First-principles data

We ran r2SCAN on Ba₂H₅P₃O₉ (space group P1, triclinic) and found that its heat of formation is -2.06 eV per atom. When HfThO₄ (space group I4₁/amd, tetragonal) is calculated with r2SCAN+rVV10, the heat of formation is -3.92 eV per atom. We ran PBE on Fe₂EuP₂ (space group I4/mmm, tetragonal) and found that its theoretical density is 7.07 g cm⁻³, its energy above the convex hull of competing phases is -125 meV per atom, its E_coh is 4.67 eV per atom and its total DOS at the Fermi energy is 0.68 per eV per atom. We ran r2SCAN on K2RuNbO6 (space group P4/mmm) and found that its maximum local magnetic moment is 1.27 Bohr magnetons, its saturation magnetization is 0.00 T and its magnetic energy difference ΔE = E_other − EFM (lowest-energy other order) is -281 meV per magnetic atom. When K2WO4 (C2/m) is measured, the volume is 18.36 Å³/atom (diffraction). We ran r2SCAN on potassium tungstate (space group Fd3̄m, cubic) and found that its cell volume per atom is 17.6 A^3/atom. We ran PBE on Cr₃CsS₅ (space group C2/m, monoclinic) and found that its theoretical density is 4.12 g cm⁻³, its energy above the convex hull of competing phases is -10 meV per atom and its E_coh is 4.01 eV per atom. When U₄C₂N (space group R3̄m, rhombohedral) is calculated with r2SCAN, the heat of formation is -0.49 eV per atom. When beta-germanium telluride is calculated with HSE06, the theoretical Eg^dir is 0.43 eV. When TaVC2 (space group R-3m) is calculated with r2SCAN, the net magnetization is 0.00 μB/atom. When AlPt₂Sc (space group P6₃/mmc, hexagonal) is calculated with PBEsol, the cell volume per atom is 16.7 A^3/atom. We ran r2SCAN on VNa₃Cl₆ (space group P2₁/c, monoclinic) and found that its heat of formation is -1.90 eV per atom. When Cs4NiO5 (space group P-1) is calculated with r2SCAN+U, the cell volume per atom is 24.9 A^3/atom. We ran r2SCAN+U on Lu2Mn2O5 (space group Cmcm) and found that its magnetic energy difference ΔE = E_other − EFM (lowest-energy other order) is -29 meV per magnetic atom. We ran HSE06+D3 on AuKS (space group Cmcm, orthorhombic) and found that its theoretical E_gap is 2.97 eV. We ran r2SCAN on V2WO8 (space group C2) and found that its cell volume per atom is 12.5 A^3/atom. When RhCaLiCl₆ (space group P3̄1c, trigonal) is calculated with r2SCAN, the theoretical density is 2.98 g cm⁻³, the energy above the convex hull of competing phases is 41 meV per atom and the E_coh is 3.60 eV per atom. When V₃Ba₂K₂F₁₂ (space group P3̄, trigonal) is calculated with r2SCAN+U, the heat of formation is -3.37 eV per atom. When SnLiN (space group P6₃mc, hexagonal) is calculated with optB86b-vdW, the net magnetization is 0.00 μB/atom. When Fe₄HfGe₂ (space group Pnnm, orthorhombic) is calculated with r2SCAN, the theoretical density is 9.23 g cm⁻³, the energy above the convex hull of competing phases is 67 meV per atom, the E_coh is 4.90 eV per atom and the total DOS at the Fermi energy is 0.44 per eV per atom. We ran r2SCAN on GaNi₆V (space group P4/mmm, tetragonal) and found that its cell volume per atom is 10.9 A^3/atom. We ran r2SCAN on SrLiTeF (space group P4/nmm, tetragonal) and found that its shear modulus μ is 26 GPa and its elastic modulus (E) is 65 GPa. We ran r2SCAN+rVV10 on As (space group R3) and found that its net magnetization is 0.00 μB/atom. As measured, MgMn2O4 (phase not stated) has a saturation moment per atom of 0.029 μB (4.2 K, approximate). When magnesium manganite (space group Pm, monoclinic) is calculated with r2SCAN+U, the maximum local magnetic moment is 3.64 Bohr magnetons, the saturation magnetization is 0.00 T, the absolute DOS spin polarization at EF is 0.0 % and the magnetic energy difference ΔE = E_other − EFM (lowest-energy other order) is -30 meV per magnetic atom. We ran r2SCAN+U+rVV10 on CrVTeBr3 (space group Pm) and found that its cell volume per atom is 26.7 A^3/atom.